DFT (PBE) run on face-centered cubic silver finished: volume per atom = 17.8 Å³/atom; vs measured: volume 16.87 Å³/atom (diffraction)